Calculated properties

r2SCAN+D3(BJ)-ATM predicts that Sr2ZrTiO6 [C2/m] (+1.6% biaxial strain in the (001) plane, other dimensions held) has a static dielectric constant ε$_{0}$ of 129.2. DFT-PBEsol gives Cs1 Na1 Se1 [P4/nmm, tetragonal] a static dielectric constant ε$_{0}$ of 9.1. DFT-r2SCAN predicts that Cd1 Te6 Zn5 [P31m, trigonal] has a static dielectric constant ε$_{0}$ of 10.3. DFT-PBEsol predicts that O3 Ti1 Zn1 [P$\bar{1}$, triclinic] (ε$_{biax}$ = -1% in the (001) plane) has a static dielectric constant ε$_{0}$ of 14.8. As measured, unstrained O3 Ti1 Zn1 (R-3) has a static permittivity of 21 (ceramic, microwave frequency). DFT (LDA) gives hexagonal Mg$_{3}$BN$_{3}$ a static dielectric constant ε$_{0}$ of 9.1. DFT-r2SCAN predicts that gahnite (ZnAl$_{2}$O$_{4}$) (-2.25% strain along the [111] axis, no transverse cell relaxation) has a static dielectric constant ε$_{0}$ of 8.2. As measured, unstrained ZnAl2O4 (Fd-3m) has a static permittivity of 8.5 (microwave dielectric measurement). DFT-r2SCAN predicts that Ba1 Br1 Cl1 H1 [Pm, monoclinic] has a static dielectric constant ε$_{0}$ of 8.2. DFT-PBEsol predicts that Ca1 Cd1 F4 [I4$_{1}$/amd, tetragonal] (cell parameters taken from CaZnF$_{4}$) has a static dielectric constant ε$_{0}$ of 7.6. DFT-PBEsol gives Au1 Cs1 Se2 Zn1 [Cmme, orthorhombic] a static dielectric constant ε$_{0}$ of 11.0. DFT-r2SCAN gives Bi1 In1 O3 [R$\bar{3}$, rhombohedral] a static dielectric constant ε$_{0}$ of 28.6. Experimentally, Bi1 In1 O3 (Pnma) has a static permittivity of 45 (film, impedance analyser). AM05 predicts that HfPdGe [F-43m] has a static dielectric constant ε$_{0}$ of 21.8. DFT-PBEsol gives Cu2 S3 Si1 [Cmc2$_{1}$, orthorhombic] (ε$_{biax}$ = +2.25% in the (010) plane) (remark: doubtful) a static dielectric constant ε$_{0}$ of 11.2. DFT-PBEsol gives O6 Pb1 Sc2 Ti1 [R3, rhombohedral] (ε$_{biax}$ = +1.2% in the (0001) plane) a static dielectric constant ε$_{0}$ of 33.4. DFT-PBEsol predicts that Ge1 Li2 O3 [P2$_{1}$2$_{1}$2$_{1}$, orthorhombic] has a static dielectric constant ε$_{0}$ of 8.2. Experimentally, Ge1 Li2 O3 (Cmc21) has a static permittivity of 9.5 (single crystal, SAW substrate). DFT-PBEsol gives NaCl-type MgSe (ε$_{biax}$ = +1.5% in the (110) plane) a static dielectric constant ε$_{0}$ of 19.3. DFT-r2SCAN predicts that Hf1 O8 Ti1 Zr2 [P$\bar{4}$2m, tetragonal] (ε$_{biax}$ = -1% in the (100) plane) has a static dielectric constant ε$_{0}$ of 29.4. DFT-PBEsol predicts that Ca1 Ge1 O3 [R$\bar{3}$, rhombohedral] has a static dielectric constant ε$_{0}$ of 12.3. Experiment gives Ca1 Ge1 O3 (phase not stated) a static permittivity of 8.9 (ceramic, at 10 GHz). DFT-PBEsol predicts that Br2 P1 Sb1 Sr4 [I$\bar{4}$m2, tetragonal] (P = 1 GPa) (remark: doubtful) has a static dielectric constant ε$_{0}$ of 14.2. DFT-PBEsol predicts that Ca1 Cs1 P1 [P4/nmm, tetragonal] (P = 2 GPa) has a static dielectric constant ε$_{0}$ of 11.6. DFT-PBEsol predicts that Hf2N2Se [P-3m1] has a static dielectric constant ε$_{0}$ of 23.6. DFT-r2SCAN predicts that BeMg3Se2Te2 [Pmm2] has a static dielectric constant ε$_{0}$ of 8.3. DFT-r2SCAN predicts that BeCdSSe [Pmc21] has a static dielectric constant ε$_{0}$ of 9.1. DFT-r2SCAN predicts that Ca1 Li2 S1 Si1 Te3 [Cm, monoclinic] has a static dielectric constant ε$_{0}$ of 12.3. DFT (LDA) predicts that KBrF2 [P63/mmc] has a static dielectric constant ε$_{0}$ of 5.0.